DFT results

Pb1 Sn2 Ta9 (C2/m, #12), (100)-plane biaxial strain: -2.4%; DFT (PBEsol); density of states N(E) averaged over approximately E_F ± 0.4 eV: 0.744 states/eV per atom; energy difference ΔE with respect to the unstrained lattice: 10.72 meV/atom; mean in-plane stress σ_∥ (positive = tensile): -3.424 GPa
Ag1 Sc1 Se3 Zn1 (Cm, #8), cell parameters taken from AgZnGaSe3; r2SCAN+D3(BJ); computed E_g^dir: 1.727 eV
Al1 Cu2 Pt1 (P4/mmm, #123); DFT-LDA; bulk modulus B: 204 GPa
Zr2N2O (I4/mmm); r2SCAN+D3(BJ)-ATM; atomic volume: 18 Å^3/atom
Si3GeSn2 (I-4m2), +3% biaxial strain in the (001) plane; DFT (PBEsol); energy difference ΔE with respect to the unstrained lattice: 14.20 meV/atom; mean in-plane stress σ_∥ (positive = tensile): 2.991 GPa
KH3N3C3O3Cl (R3m, #160); MACE-MPA-0 (machine-learned potential); second-order elastic constant C11: 24.07 GPa; second-order elastic constant C12: 25.50 GPa; second-order elastic constant C13: 14.60 GPa; second-order elastic constant C33: 28.63 GPa; second-order elastic constant C44: 2.02 GPa
Cd2 Mg1 S1 Se2 (Immm, #71); mTASK; orientationally averaged effective hole mass (harmonic average): 0.575 m₀
La3 O1 Sc1 (Pm-3m, #221); r2SCAN meta-GGA; Poisson's ratio ν_H in the Hill approximation: 0.269; longitudinal sound speed in the polycrystalline material: 4.127 km/s; transverse sound velocity v_t of the polycrystalline aggregate: 2.320 km/s; θ_D from elastic constants: 256.4 K
As1 Li1 O4 Zn1 (I-4, #82); r2SCAN meta-GGA; orientationally averaged effective hole mass (harmonic average): 3.132 m₀
chalcopyrite CdGeP2 (I-42d); HSE06 hybrid DFT; atomic volume: 22 Å^3/atom; vs experiment: volume = 22.15 Å³/atom (diffraction)
Cu2 Nb2 V1 (Fmmm, #69); DFT-LDA; computed band gap: 0.0 eV
P5 Ta3 (Cmcm, #63), (010)-plane biaxial strain: +1.5%; r2SCAN meta-GGA (remark: without LO-TO splitting); ω_max(Γ): 416 cm-1